Ca5Ge3 (I4/mcm): calculated and measured properties

### Lattice constant c
| source | value | notes |
|---|---|---|
| r2SCAN | 14.8 Å | calculated |
| measured | 14.66 Å | Cr5B3 type, single crystal |
| measured | 14.885 Å | diffraction |